First-principles data

Compound	Symmetry	Method	Result	lab value
RbScSiO4	P63	PBE	theoretical density 2.909 g/cm3; mean nearest-neighbour (NN) spacing 1.895 Å; lattice parameter along the a axis 5.578 Å; lattice parameter c 9.428 Å; ⟨d⟩ from the Sc site to its 4 NNs 1.975 Å	-
rock-salt CsI	-	PBEsol	theoretical density 3.860 g/cm3; mean nearest-neighbour (NN) spacing 3.823 Å; lattice parameter along the a axis 7.646 Å; ⟨d⟩ from the I site to its 6 NNs 3.823 Å	a = 7.66 Å (β, rock-salt); CsI (CsCl type, Pm-3m): density 4.529 g/cm³ (X-ray density)
Cd2SeTe	F-43m	r²SCAN	theoretical density 5.595 g/cm3; mean nearest-neighbour (NN) spacing 2.715 Å; lattice parameter along the a axis 12.70 Å	-
CoGe3	P4_2/mnm, No. 136	PBE	theoretical density 6.617 g/cm3; mean nearest-neighbour (NN) spacing 2.325 Å; lattice parameter along the a axis 6.604 Å; lattice parameter c 6.371 Å; Ge-site bond distance averaged over the first neighbor shell 2.695 Å	-
Ca2ScNbO6	I4/m, No. 87	PBE	theoretical density 4.131 g/cm3; mean nearest-neighbour (NN) spacing 2.094 Å; lattice parameter along the a axis 5.585 Å; lattice parameter c 8.094 Å; ⟨d⟩ from the Ca site to its 12 NNs 2.835 Å	-
L10 FeNi	P4/mmm, No. 123	PBE	theoretical density 8.362 g/cm3; mean nearest-neighbour (NN) spacing 2.520 Å; lattice parameter along the a axis 2.520 Å; lattice parameter c 3.581 Å; shortest interatomic distance involving Ni 2.520 Å	a = 2.533, c = 3.582 Å (tetrataenite, X-ray diffraction); FeNi (tetrataenite, P4/mmm): density 8.275 g/cm³ (calculated from cell)
In5Al2P4As3	R3m, No. 160	PBE	theoretical density 4.460 g/cm3; mean nearest-neighbour (NN) spacing 2.538 Å; lattice parameter along the a axis 4.181 Å; lattice parameter c 72.05 Å; ⟨d⟩ from the Al site to its 4 NNs 2.496 Å	-
CuCo3	Cmmm	PBE	theoretical density 8.954 g/cm3; mean nearest-neighbour (NN) spacing 2.495 Å; lattice parameter along the a axis 5.010 Å; unit-cell parameter b 7.130 Å; lattice parameter c 2.495 Å; ⟨d⟩ from the Cu site to its 12 NNs 2.507 Å	-
AlB2P3	Amm2, No. 38	PBE+D3(BJ)	theoretical density 2.214 g/cm3; mean nearest-neighbour (NN) spacing 1.966 Å; lattice parameter along the a axis 6.798 Å; unit-cell parameter b 3.411 Å; lattice parameter c 18.31 Å; P-site bond distance averaged over the first neighbor shell 1.985 Å	-
CdHg3Te4	P-43m	PBEsol	theoretical density 7.367 g/cm3; mean nearest-neighbour (NN) spacing 2.817 Å; lattice parameter along the a axis 6.511 Å; ⟨d⟩ from the Hg site to its 4 NNs 2.821 Å	-
Zn2SSe	R3m, No. 160	PBE	theoretical density 4.600 g/cm3; mean nearest-neighbour (NN) spacing 2.388 Å; lattice parameter along the a axis 3.951 Å; lattice parameter c 19.37 Å; shortest interatomic distance involving Zn 2.355 Å	-
ZrSiO4	Fmmm	PBEsol	theoretical density 2.126 g/cm3; mean nearest-neighbour (NN) spacing 1.728 Å; lattice parameter along the a axis 5.561 Å; unit-cell parameter b 13.59 Å; lattice parameter c 15.16 Å; ⟨d⟩ from the Zr site to its 4 NNs 1.941 Å	ZrSiO4 (zircon, I41/amd): density 4.69 g/cm³ (single crystal)
half-Heusler HfPtGe	F-43m, No. 216	PBEsol	theoretical density 12.98 g/cm3; mean nearest-neighbour (NN) spacing 2.647 Å; lattice parameter along the a axis 6.113 Å; ⟨d⟩ from the Hf site to its 4 NNs 2.647 Å	-
Bi2LuAlO6	P4/mmm	PBE	theoretical density 9.076 g/cm3; mean nearest-neighbour (NN) spacing 2.107 Å; lattice parameter along the a axis 4.086 Å; lattice parameter c 7.847 Å; ⟨d⟩ from the Lu site to its 6 NNs 2.076 Å	-
NbSnS2Se2	P3m1	rev-vdW-DF2	theoretical density 5.467 g/cm3; mean nearest-neighbour (NN) spacing 2.598 Å; lattice parameter along the a axis 3.530 Å; lattice parameter c 12.20 Å; ⟨d⟩ from the Nb site to its 6 NNs 2.574 Å	-
Gd2SbO2	I4/mmm	PBEsol	theoretical density 7.928 g/cm3; mean nearest-neighbour (NN) spacing 2.487 Å; lattice parameter along the a axis 3.844 Å; lattice parameter c 13.28 Å; ⟨d⟩ from the Sb site to its 20 NNs 3.694 Å	a = 3.89 Å (single crystal, 293 K, single-crystal X-ray diffraction)
zinc-blende HfC	F-43m, No. 216	LDA	theoretical density 10.36 g/cm3; mean nearest-neighbour (NN) spacing 2.148 Å; lattice parameter along the a axis 4.961 Å; ⟨d⟩ from the Hf site to its 4 NNs 2.148 Å	HfC (Fm-3m): density 12.2 g/cm³ (ceramic, bulk density)
Hf2CoPt2Si4	Imm2	PBE	theoretical density 9.891 g/cm3; mean nearest-neighbour (NN) spacing 2.454 Å; lattice parameter along the a axis 3.866 Å; unit-cell parameter b 6.704 Å; lattice parameter c 11.90 Å; Pt-site bond distance averaged over the first neighbor shell 2.660 Å	-
CoPt2Cu	R-3m, No. 166	PBEsol	theoretical density 16.09 g/cm3; mean nearest-neighbour (NN) spacing 2.613 Å; lattice parameter along the a axis 2.685 Å; lattice parameter c 25.42 Å; ⟨d⟩ from the Cu site to its 12 NNs 2.667 Å	-
MoSnO4	Cmmm, No. 65	PBE	theoretical density 6.326 g/cm3; mean nearest-neighbour (NN) spacing 2.041 Å; lattice parameter along the a axis 6.757 Å; unit-cell parameter b 6.860 Å; lattice parameter c 3.156 Å; ⟨d⟩ from the Sn site to its 6 NNs 2.092 Å	-
AgAu2N	P4/mmm, No. 123	PBEsol	theoretical density 11.28 g/cm3; mean nearest-neighbour (NN) spacing 2.111 Å; lattice parameter along the a axis 4.187 Å; lattice parameter c 4.331 Å; ⟨d⟩ from the Au site to its 2 NNs 2.093 Å	-
SiO2	P6222	PBE	theoretical density 2.339 g/cm3; mean nearest-neighbour (NN) spacing 1.632 Å; lattice parameter along the a axis 5.131 Å; lattice parameter c 5.613 Å; shortest interatomic distance involving Si 1.632 Å	density 2.53 g/cm³ (β-quartz, high-temperature phase), a = 5, c = 5.46 Å (high-temperature quartz, high-temperature phase, above 573 C)
WP	P-6m2, No. 187	PBE	theoretical density 12.16 g/cm3; mean nearest-neighbour (NN) spacing 2.469 Å; lattice parameter along the a axis 3.246 Å; lattice parameter c 3.214 Å; ⟨d⟩ from the W site to its 6 NNs 2.469 Å	WP (MnP type, Pnma): density 12.06 g/cm³ (direct density measurement)
Zr3Mo2AlN6	P3m1, No. 156	PBEsol	theoretical density 7.455 g/cm3; mean nearest-neighbour (NN) spacing 2.180 Å; lattice parameter along the a axis 2.965 Å; lattice parameter c 16.87 Å; ⟨d⟩ from the Al site to its 6 NNs 2.070 Å	-
Al2AsP	P3m1, No. 156	PBEsol	theoretical density 3.063 g/cm3; mean nearest-neighbour (NN) spacing 2.399 Å; lattice parameter along the a axis 3.942 Å; lattice parameter c 19.32 Å; ⟨d⟩ from the Al site to its 4 NNs 2.415 Å	-
CuAl2	I4/mmm, No. 139	PBEsol	theoretical density 4.556 g/cm3; mean nearest-neighbour (NN) spacing 2.607 Å; lattice parameter along the a axis 2.762 Å; lattice parameter c 11.22 Å; ⟨d⟩ from the Cu site to its 14 NNs 2.834 Å	a = 4.04, c = 5.8 Å (θ', metastable precipitate in Al matrix); CuAl2 (θ, I4/mcm): density 4.36 g/cm³
Zn2Ga2O5	P6_3/mmc, No. 194	PBEsol	theoretical density 5.912 g/cm3; mean nearest-neighbour (NN) spacing 1.947 Å; lattice parameter along the a axis 3.184 Å; lattice parameter c 22.41 Å; Ga-site bond distance averaged over the first neighbor shell 1.995 Å	-
CdZnSSe	P-6m2	rev-vdW-DF2	theoretical density 4.446 g/cm3; mean nearest-neighbour (NN) spacing 2.453 Å; lattice parameter along the a axis 4.109 Å; lattice parameter c 14.76 Å; ⟨d⟩ from the Cd site to its 3 NNs 2.527 Å	-
LiSbTe2	R-3m	PBEsol	theoretical density 5.828 g/cm3; mean nearest-neighbour (NN) spacing 2.993 Å; lattice parameter along the a axis 4.274 Å; lattice parameter c 20.75 Å; ⟨d⟩ from the Te site to its 6 NNs 3.013 Å	-
AgAlB4C4	P2/m	PBE	theoretical density 3.877 g/cm3; mean nearest-neighbour (NN) spacing 1.687 Å; lattice parameter along the a axis 4.718 Å; unit-cell parameter b 2.769 Å; lattice parameter c 7.657 Å; angle between the a and c axes of the conventional cell 104.4 deg	-
DyRuSi	Pnma, No. 62	PBE	theoretical density 8.995 g/cm3; mean nearest-neighbour (NN) spacing 2.611 Å; lattice parameter along the a axis 7.063 Å; unit-cell parameter b 4.351 Å; lattice parameter c 7.007 Å; ⟨d⟩ from the Ru site to its 4 NNs 2.503 Å	-
Rb2AgSbCl6	Fm-3m	r²SCAN	theoretical density 3.407 g/cm3; mean nearest-neighbour (NN) spacing 2.864 Å; lattice parameter along the a axis 10.61 Å; ⟨d⟩ from the Ag site to its 6 NNs 2.669 Å	-